Simulation summary

We ran SevenNet-0 (machine-learned potential) on Zr_Ti in Ti₂NbSi₂ (titanium niobium silicide) (P4/mbm) (sublattice concentration 1/12) and found that its substitution energy E_sub is 0.19 eV.

We ran PBEsol on the (0001) surface plane of MnPt₃Sb₈ (manganese platinum antimonide) (R3̄) (3.7 Å thick) (remark: not the ground state) and found that its surface energy σ is 0.67 J m⁻².

We ran r2SCAN on intermetallic Ti₅Co₇ (P3̄m1) (remark: doubtful) and found that its volume per atom is 12.8 A^3/atom.

When intermetallic ScRuIn (P6̄2m) is calculated with MS1 (remark: doubtful: it includes the strain energy of another functional's geometry), the formation energy from the elements is -0.38 eV/atom.

When Zn₂GaPN₄ (Pmn2₁) is calculated with PET-OMAD-S+D3(BJ) (machine-learned potential), the Debye temperature (elastic) is 631.1 K.

We ran vdW-DF2 on Ti₂VSe₆ (titanium vanadium selenide) (C2/m) and found that its D(E) averaged from about 0.4 eV below to about 0.4 eV above E_F is 0.502 states/eV per atom, its degree of spin polarisation around E_F is 52.94 % and its maximum site-projected spin moment is 1.232 μ_B.

When intermetallic Ni₂AuAgSn₄ (C2/m) is calculated with PET-OMat-S (machine-learned potential), the formation energy from the elements is -0.17 eV/atom.

When clinopyroxene MnGeO₃ is calculated with PBEsol (remark: not the ground state), the maximum site-projected spin moment is 4.242 μ_B. Experiment gives it an ordered moment of 4.29 μB (for Mn, 4 K, neutron powder diffraction).